First-principles data

Pb4 Se5 Sn2 Te1 (P3m1), at 4 gigapascals / optB88-vdW / theoretical band gap: 0.17 eV
Ag5 Al1 Zn2 (I4/mmm) / PET-OMAD-S (machine-learned potential) / lowest optical phonon at the zone centre (negative if imaginary): -38.55 cm⁻¹
H1 I1 Mn1 O1 (Pmc21), -3% biaxial strain parallel to (010) / r²SCAN / longest distance from I to its first shell of neighbours: 3.042 Å / strain normal to the (010) plane: 2.178 %
O1 Zn1 (P63mc) / LC-ωPBE / theoretical smallest direct gap: 7.628 eV [experiment: O1 Zn1 (wurtzite, P63mc): band gap = 3.2 eV]
Hf1 S2 Se1 Te3 Zr2 (P1) / r2SCAN+D3(BJ) / formation energy: -1.40 eV per atom
PdNb2S6 (C2/m) / rVV10 / volume: 20.0 Å³ per atom
Mn1 Si1 Sm1 (P4/nmm) / MACE-MPA-0 (machine-learned potential) / volume: 19.7 Å³ per atom
Ta5Mn3 (P4/mmm), +0.75% uniaxial strain along [001] / PBEsol / density of states within about 0.2 eV of the Fermi level: 0.370 states/eV per atom / energy relative to the unstrained cell: 0.728 meV/atom / uniaxial stress, positive in tension: 2.146 GPa
As2 Au1 Ga3 Se2 (P-4m2) / r²SCAN / formation energy: -0.40 eV per atom
Ge3 O8 Sn5 (P4mm), P4mm ordering, 50% unlike pairs / MACE-MPA-0 (machine-learned potential) (remark: doubtful: it includes the strain energy of another functional's geometry) / formation energy: -1.26 eV per atom
Au8 Bi1 In2 (P-1), +0.8% biaxial strain parallel to (100) / OFR2 / density of states within about 0.4 eV of the Fermi level: 0.324 states/eV per atom
HgSnSTe (P4/mmm), at 2 GPa / PET-OMAD-S (machine-learned potential) / volume: 24.8 Å³ per atom
AlB6N7 (R3) / r²SCAN / formation energy: -1.31 eV per atom
Cr1 Mn1 O6 Ti1 (P312) / r²SCAN (remark: not the ground state) / density of states within about 0.2 eV of the Fermi level: 0.375 states/eV per atom / spin polarisation near the Fermi level: 100 % / largest spin moment on one atom: 2.783 μB
Mn1 Ni6 Sc4 Ti1 (P-3m1) / r²SCAN / theoretical band gap: 0.00 eV
Mg2Y3 (P4/mmm) / r²SCAN / lattice constant a: 3.761 Å / lattice constant c: 20.47 Å / density: 3.617 g/cm³ / mean distance to the nearest neighbour: 3.326 Å / shortest distance from Mg to its first shell of neighbours: 3.289 Å / longest distance from Mg to its first shell of neighbours: 3.306 Å
SnZnTe2 (P3m1) / PBEsol+D3 / volume: 31.9 Å³ per atom
MnRu3Ga4 (P4/mmm) / r²SCAN / net magnetic moment: 0.36 μB per atom
Cu4 Ti3 (I4/mmm), +2.4% biaxial strain parallel to (001) / LAK / density of states within about 0.2 eV of the Fermi level: 0.356 states/eV per atom / spin polarisation near the Fermi level: -9.81 % / largest spin moment on one atom: 0.368 μB [experiment: unstrained Cu4 Ti3 (I4/mmm): ordered moment = 0.17 μB (single crystal, for Ti, 5 K, single-crystal neutron diffraction)]
Al1 Cr2 Lu1 O6 (R3) / r²SCAN (remark: doubtful) / hole mass (harmonic mean over directions): 4.989 m_e
GaAlB2P4 (P3m1) / TASK / mean electron effective mass: 0.38 electron masses
Ta5VPt2 (P-4m2), no spin / PBEsol / density of states within about 0.4 eV of the Fermi level: 1.046 states/eV per atom / energy relative to the ferromagnetic start: 3.39 meV per V atom
Cd3 Mg1 S2 Te2 (Pmm2) / PBEsol / transverse speed of sound in a polycrystal: 1.718 km/s / elastic Debye temperature: 188.1 K
O2 Si1 (P6222) / r²SCAN / energy relative to the Fd-3m structure: -11.62 meV/atom